Computed values

Nb5Pd [Cmmm] / HSE03 / mean atomic volume: 17.3 Å³ per atom
ZrTaTi2 [Fm-3m] / TM / mean atomic volume: 18.4 Å³ per atom
Hf4NbMo [Cmmm] / DFT-PBEsol / mean atomic volume: 19.6 Å³ per atom
MgHgO2 [R-3m] / DFT-r2SCAN / mean atomic volume: 13.4 Å³ per atom
Mg2SiGeAs4 [I-4] / r²SCAN+rVV10 / mean atomic volume: 23.8 Å³ per atom
orthorhombic perovskite LaScO3, -0.8% biaxial strain in the (001) plane / DFT-HSE06 / mean atomic volume: 13.1 Å³ per atom; vs lab value: unstrained LaScO3 (Pnma): volume 13.31 Å³/atom (diffraction)
cubic double perovskite Ba2ZnWO6, +3.6% biaxial strain in the (110) plane / DFT-PBEsol / mean atomic volume: 13.8 Å³ per atom; vs lab value: unstrained Ba2ZnWO6 (Fm-3m): volume 13.37 Å³/atom (diffraction)
LaIrIn3 [I4mm] / N12 / mean atomic volume: 23.9 Å³ per atom
Sr3Ca5As4 [C2] / MACE-MPA-0+D3(BJ) (machine-learned potential) / mean atomic volume: 28.4 Å³ per atom
InGa2B2As5 [R3m] / BEEF-vdW / mean atomic volume: 21.1 Å³ per atom
MoPd3 [P6_3/mmc] / DFT-r2SCAN / mean atomic volume: 14.9 Å³ per atom
Yb4AgPt3Sb4 [P-43m] / DFT-r2SCAN / mean atomic volume: 24.1 Å³ per atom
Zn3SbI3 [Pm] / PET-OMAD-S (machine-learned potential) / mean atomic volume: 33.1 Å³ per atom
GeSi5C5Sn [P3m1] / TM / mean atomic volume: 12.4 Å³ per atom
CaMo2O5 [P2_1/m], -1.5% biaxial strain in the (100) plane / DFT-r2SCAN / mean atomic volume: 12.8 Å³ per atom
K3NaAg2Te3 [Amm2] / r²SCAN+D4 / mean atomic volume: 29.6 Å³ per atom
Sr2ZrTiO6 [C2/m] / rMS-RPBEl / mean atomic volume: 13.3 Å³ per atom
W4AlC2As [P-6m2] / DFT-PBEsol / mean atomic volume: 13.2 Å³ per atom
MgZn2Te3 [P3m1] / PET-MAD-S 1.6 (machine-learned potential) / mean atomic volume: 30.1 Å³ per atom
Ba2TiSnO6 [Fm-3m] / DFT-HSE06 / mean atomic volume: 13.3 Å³ per atom
Mg3ZnSe4 [P4/mmm] / SevenNet-l3i5 (machine-learned potential) / mean atomic volume: 20.6 Å³ per atom
SiO2 [P6_322] / DFT-PBEsol / mean atomic volume: 15.9 Å³ per atom; vs lab value: SiO2 (P3221): volume 12.56 Å³/atom (diffraction)
BaZnO2 [Cmcm], -1.5% biaxial strain in the (001) plane / DFT-r2SCAN / mean atomic volume: 15.2 Å³ per atom; vs lab value: unstrained BaZnO2 (P3121): volume 17.00 Å³/atom (diffraction)
LaPdAgGa2 [I-4m2] / r²SCAN+SOC / mean atomic volume: 20.4 Å³ per atom
Li2TlPO4 [I-42m], -1.5% uniaxial strain along [100] / LAK / mean atomic volume: 12.7 Å³ per atom
Cd3Zn4Se7 [R3m] / DFT (LDA) / mean atomic volume: 24.2 Å³ per atom
Li3Ga3SSe5 [Cm] / rVV10 / mean atomic volume: 23.1 Å³ per atom
LaCu4Ga [Cmmm] / r²SCAN+SOC / mean atomic volume: 16.1 Å³ per atom
Ti2SiMoC4 [P3m1] / DFT-r2SCAN / mean atomic volume: 12.3 Å³ per atom
Al2PSb [R3m] / PET-OMAD-S (machine-learned potential) / mean atomic volume: 24.5 Å³ per atom
KNaCa2I2Br4 [Amm2] / DFT (LDA) / mean atomic volume: 30.8 Å³ per atom
Cs2Li2SSe [P4mm] / DFT-r2SCAN / mean atomic volume: 27.6 Å³ per atom